First-principles data

## Cr3N2 (R-3c)
r²SCAN results
volume: 8.9 Å³ per atom

## Pb7S5Se2 (R-3m), at 2 GPa
GGA-PBEsol results
volume: 25.6 Å³ per atom

## B2Al2AsSb3 (Fmm2)
BLYP results
volume: 24.0 Å³ per atom

## triclinic C₄H₆Cl₁₀Si₄ (#2), at 8 GPa
r2SCAN+D3(BJ) results
volume: 14.0 Å³ per atom
expt.: C4H6Cl10Si4 (P-1) at ambient pressure: volume 18.94 Å³/atom (293 K, diffraction)